Computed values

When rhombohedral Cs4AgBiTe (R3m, No. 160) is calculated with r²SCAN, the density is 4.25 g/cm³ and the cohesive energy is 2.16 eV/atom.
We ran r²SCAN+rVV10 on rhombohedral ScAs3S6 (R-3m, No. 166) and found that its density is 3.95 g/cm³, its energy above competing phases is 201 meV/atom, its cohesive energy is 3.67 eV/atom and its states at Fermi level is 0.04 per eV per atom.
We ran AMSET (on r²SCAN's bands) on monoclinic ordered In0.25Ga0.75N (Cm, No. 8) and found that its mobility of electrons in the cell is 1913.4 cm²/(V s) and its mobility of holes in the cell is 84.2 cm²/(V s).
We ran PBEsol+DMFT at 600 K with a fixed double counting, paramagnetic on tetragonal TiNb2Mn4Al (P4/mmm, No. 123) (double counting: fixed, bands: pbesol, kelvin: 600) and found that its paramagnet's gap by DMFT is 0.0 eV, its mass enhancement by DMFT is 1.96, its electronic heat capacity coefficient γ by DMFT, per formula unit is 58.8 mJ/(mol K²), its paramagnet's largest lasting local moment along one axis by DMFT is 0.97 μB and its largest instantaneous local moment along one axis by DMFT is 2.21 μB.
We ran r²SCAN+U on brownmillerite Sr2Co2O5 (Pnma, No. 62) and found that its shear modulus is 54 GPa and its Young's modulus is 141 GPa.
Experimentally, Ag2SeO4 (Fddd) has a volume of 14.60 Å³/atom (diffraction). When Ag2SeO4 (Fd-3m) is calculated with r²SCAN, the volume is 13.6 Å³/atom.
We ran GGA-PBEsol on Sr2La2NiTa2N7 (Immm) and found that its net moment is 0.00 μB/atom.
When orthorhombic TlAuSe (Cmcm, No. 63) is calculated with r²SCAN, the volume is 29.6 Å³/atom.
When orthorhombic Sc5MgSi (Cmcm, No. 63) is calculated with r²SCAN (remark: the magnetic order is undecided), the largest atomic moment is 0.29 μB, the magnetisation is 0.14 T, the size of the spin polarisation at Fermi level is 34 % and the lead of parallel spins over the best other order is 4 meV per magnetic atom.
We ran r²SCAN on Ba2GeSiP4 (I-4) and found that its volume is 25.3 Å³/atom.
We ran r²SCAN on Cu23BeAl8 (Fm-3m) and found that its net moment is 0.00 μB/atom.
We ran r²SCAN on chalcopyrite BeCN2 and found that its density is 3.34 g/cm³, its energy above competing phases is 130 meV/atom and its cohesive energy is 5.71 eV/atom.